Calculated properties

Crystal	Symmetry	Case	expt.	Theory	Remark	Result
cubic GaP	-	-	smallest direct gap = 2.8 eV	HSE06+D3(BJ)	-	calculated direct band gap 2.899 eV
RuMoCN	P-6m2, no. 187	-	-	LAK	-	mean density of states in a window of roughly ±0.2 eV centred on EF 0.693 states/eV per atom
CoPt2Cu2	R3m, no. 160	-	-	PBEsol	-	E_form -0.03 eV atom⁻¹
MgZr2N3Cl	P4/mmm, no. 123	-	-	MACE-MPA-0 (machine-learned potential)	-	VRH shear modulus G 70.34 GPa; VRH Young's modulus 182.6 GPa; elastic stiffness coefficient c11 317.1 GPa; elastic stiffness coefficient c12 73.16 GPa; elastic stiffness coefficient c13 45.12 GPa; elastic stiffness coefficient c33 398.9 GPa
ordered Mg0.5Zn0.5SnO2	Imm2, no. 44	at 3 gigapascals	-	rev-vdW-DF2	-	average volume per atom 15.6 Å³/atom
B6P	R-3m	at 4.5 GPa	-	HSE06@PBE	doubtful: the k-points may have missed a band edge, or a crossing of bands	calculated direct band gap 3.534 eV
SiO2	C2/c	-4.5% uniaxial strain along [010]	unstrained SiO2 (amorphous): electronic permittivity = 2.25; unstrained SiO2 (quartz, P3121): refractive index = 1.553 (at 589.3 nm, 293 K)	PBEsol	-	lowest Γ-point phonon frequency excluding acoustic modes (imaginary reported as negative) 75.93 cm⁻¹; mean high-frequency relative permittivity 2.325; polarization-averaged long-wavelength refractive index 1.525
Ga3Al3As5Sb	P3m1, no. 156	-2% equibiaxial strain in (0001)	-	PBEsol	-	length of lattice vector a 3.982 Å; c lattice constant 20.11 Å; density ρ 4.728 g/cm^3; mean nearest-neighbour distance 2.450 Å; shortest center-to-vertex distance in the Al coordination polyhedron 2.444 Å; distance from Al to its farthest first-shell neighbor 2.459 Å
ordered WS0.5Se0.5Te	P3m1, no. 156	ε_biax = +3% in the (0001) plane, all other strains zero	-	rev-vdW-DF2	without LO-TO splitting	ω_max(Γ) 366 cm⁻¹
Y2PF3	Cmmm, no. 65	at 4 gigapascals	-	PET-MAD-S 1.6 (machine-learned potential)	without LO-TO splitting	ω_max(Γ) 551 cm⁻¹
BaSb2O6	P-31m, no. 162	-1.2% equibiaxial strain in (0001)	-	r2SCAN	-	E_strain 3.847 meV per atom; average in-plane normal stress (+ tensile, − compressive) -3.279 GPa
WCrO6	P21/m, no. 11	-	-	rev-vdW-DF2	-	calculated direct band gap 1.455 eV
Ni3Fe	Fm-3m, no. 225	-	-	PBEsol	-	density ρ 9.015 g/cm^3; mean nearest-neighbour distance 2.403 Å; length of lattice vector a 5.549 Å; minimum distance from Ni to any other atom 2.403 Å
Pd9In2Sn	P-3m1, no. 164	fixed Ag9In2Sn cell	-	r2SCAN	doubtful	mean density of states in a window of roughly ±0.4 eV centred on EF 0.601 states/eV per atom
Ta2AsP	Imm2	+0.5% uniaxial strain along [010]	-	MACE-MPA-0 (machine-learned potential)	-	E_strain 0.353 meV per atom; uniaxial stress (tension positive) 1.359 GPa
Cs2SnPbCl6	P4/mmm, no. 123	-	-	MACE-MPA-0 (machine-learned potential)	-	compression modulus 22 GPa
AlB4N4P	R3m	+1.5% biaxial strain in the (0001) plane	-	LDA	-	mean density of states in a window of roughly ±0.2 eV centred on EF 0.029 states/eV per atom
InSb-I	-	-	volume = 34.12 Å³/atom (diffraction)	PET-OMAD-S (machine-learned potential)	-	average volume per atom 34.6 Å³/atom
NbW2CN2	P-6m2, no. 187	-	-	PET-OMAD-S (machine-learned potential)	-	VRH shear modulus G 203.7 GPa; VRH Young's modulus 511.2 GPa; elastic stiffness coefficient c11 584.1 GPa; elastic stiffness coefficient c12 207.8 GPa; elastic stiffness coefficient c13 211.7 GPa; elastic stiffness coefficient c33 708.1 GPa
RbCu4S3	P4/mmm, no. 123	-	-	PBE	-	mean density of states in a window of roughly ±0.2 eV centred on EF 0.504 states/eV per atom
PbFe2SnO6	P4/mmm, no. 123	-	-	SevenNet-0 (machine-learned potential)	-	elastic stiffness coefficient c44 32.08 GPa
AuSb2	Fm-3m, no. 225	-	volume = 24.57 Å³/atom (diffraction)	r2SCAN	-	average volume per atom 26.7 Å³/atom
IrCuAl2	Cmme, no. 67	+2.4% equibiaxial strain in (010)	-	PBE	-	mean density of states in a window of roughly ±0.2 eV centred on EF 0.095 states/eV per atom
Sc3Co4Ge4	Immm, no. 71	-	-	PBE	-	E_form -0.62 eV atom⁻¹